Simulation summary

formula	space group	system	experimental value	theory	remark	result
Nb3VGa2C2	P3m1	-	-	DFT (PBEsol)	-	wavenumber of the lowest-lying optical phonon at the Brillouin zone centre (negative if imaginary) 86.82 cm^-1
cobalt boride (Co₂B)	I4/mcm, tetragonal	substitutional Al on the B site, 1 out of 8	-	SOGGA11	-	D(E) averaged from about 0.4 eV below to about 0.4 eV above EF 1.160 states/eV per atom; near-EF spin polarization -45.88 %; total magnetization of the cell 14.26 μB; largest single-site spin moment (m_max) 0.989 μB
Sb₃GaSe₆	Cmc2₁, orthorhombic	-	-	HSE06+D3(BJ)	-	calculated widest band gap in the vicinity of the Fermi level 0.932 eV; calculated highest occupied to lowest unoccupied eigenvalue gap 0.932 eV
Mg-Ag-Sn compound Mg₅AgSn₄	P4/mmm, tetragonal	(110) surface, 4.7 Å slab	-	PET-OMAD-S (machine-learned potential)	-	surface formation energy 0.59 J/m²
Tl₂WCl₄Br₂	C2/m, monoclinic	(110) surface, 11.4 Å slab	-	HSE06 hybrid DFT	doubtful	CBM depth below vacuum 4.62 eV
ScHf3Ir12	P4/mmm	neutral Ir vacancy (site 4 of 5), 32-atom cell	-	DFT (PBEsol)	-	D(E) averaged from about 0.4 eV below to about 0.4 eV above EF 0.832 states/eV per atom
strontium zinc oxide (Sr₂Zn₃O₅)	Immm, orthorhombic	-	-	DFT (PBEsol)	-	effective mass of electrons 0.28 mₑ
rutile SnO2	P42/mnm	P substituting for O, 3.12% P	undoped SnO2 (P42/mnm): band gap 3.6 eV (300 K, optical)	HSE06 hybrid DFT	-	calculated widest band gap in the vicinity of the Fermi level 1.678 eV; calculated highest occupied to lowest unoccupied eigenvalue gap 1.678 eV; total magnetization of the cell 1 μB; largest single-site spin moment (m_max) 0.536 μB